{"compound": "β-W(311)", "system": "5.1 Å thick film", "method": "r²SCAN+SOC", "calculated band gap [eV]": 0.00, "observed": "bulk W (β, Pm-3n): band gap 0 eV (a metal, no gap)"}
{"compound": "TiRh4Al3", "space_group": "P4/mmm", "system": "neutral Rh vacancy, 32-atom cell", "method": "DFT-r2SCAN", "avg. 1NN radial relaxation around the defect (+ outward, − inward) [Å]": -0.088, "maximum atomic displacement in the host lattice [Å]": 0.114}
{"compound": "W2Mo5", "space_group": "I4/mmm", "system": "neutral W-on-Mo antisite (next to 8 W), 35-atom cell, W-rich", "method": "DFT-r2SCAN", "formation enthalpy [eV]": 0.03}
{"compound": "K₂PbHgCl₆", "space_group": "R3, no. 146", "system": "rubidium replacing potassium (site 2 of 2), substituted fraction x = 1/6", "method": "DFT-r2SCAN", "calculated largest energy gap near the Fermi level [eV]": 2.166, "calculated gap between the highest occupied and lowest unoccupied levels [eV]": 2.166}
{"compound": "Ti₂TaCo₃(101)", "space_group": "P4/mmm, no. 123", "system": "11.0 Å thick film", "method": "DFT-PBEsol", "net spin moment [μ_B/atom]": 0.10}
{"compound": "MnFeAs", "space_group": "P6̄2m, no. 189", "method": "DFT-PBEsol", "a [Å]": 6.203, "unit-cell edge length c [Å]": 3.354, "observed": "a = 6.263, c = 3.544 Å (diffraction)"}
{"compound": "NpTe", "space_group": "Pm-3m", "method": "MVS", "calculated band gap [eV]": 0.00}
{"compound": "LaNiO₆I", "space_group": "P312, no. 149", "method": "DFT (LDA)", "remark": "doubtful: it includes the strain energy of another functional's geometry", "formation energy from the elements [eV per atom]": -1.36}
{"compound": "V₇Cr", "space_group": "I4/mmm, no. 139", "system": "nickel replacing chromium, substituted fraction x = 1/4", "method": "DFT-PBEsol", "substitutional energy [eV]": -0.64}
{"compound": "Sc₆Sn₂O(111)", "space_group": "Fm3̄m, no. 225", "system": "5.1 Å thick film", "method": "DFT (LDA)", "remark": "doubtful: it includes the strain energy of another functional's geometry", "surface formation energy [J m⁻²]": 1.48}
{"compound": "Sn₄AsTe₂S", "space_group": "P2/m, no. 10", "system": "neutral tin interstitial, 32-atom supercell, referenced to the pure elements", "method": "DFT-HSE06", "remark": "doubtful: it includes the strain energy of another functional's geometry", "formation enthalpy [eV]": 1.18}
{"compound": "V4Pd3", "space_group": "P6/mmm", "method": "HISS+SOC", "V/N [Å³ per atom]": 14.7}
{"compound": "ordered Mg₀.₅Cd₀.₅Se", "space_group": "P4̄m2, no. 115", "system": "bismuth replacing selenium, substituted fraction x = 1/16", "method": "rMS-RPBEl", "net spin magnetic moment per cell [μB]": 0.999, "highest spin moment of any atom [μB]": 0.264}
{"compound": "TiNb₂C₂", "space_group": "C2/c, no. 15", "system": "silicon replacing carbon, substituted fraction x = 1/12", "method": "DFT-HSE06", "remark": "doubtful: it includes the strain energy of another functional's geometry", "substitutional energy [eV]": 3.48}
{"compound": "Ir₂In₅(001)", "space_group": "C2/c, no. 15", "system": "11.4 Å thick film", "method": "r²SCAN+SOC", "DOS near E_F (about ±0.2 eV) [states/eV per atom]": 0.343}
{"compound": "CaMgAsO₄F", "space_group": "C2/c, no. 15", "system": "bismuth replacing calcium, substituted fraction x = 1/4", "method": "DFT-HSE06", "a [Å]": 6.754, "cell length b [Å]": 8.974, "unit-cell edge length c [Å]": 7.269, "mean dopant–neighbour distance over the 7 closest atoms [Å]": 2.617, "change in cell volume per atom [%]": 2.954}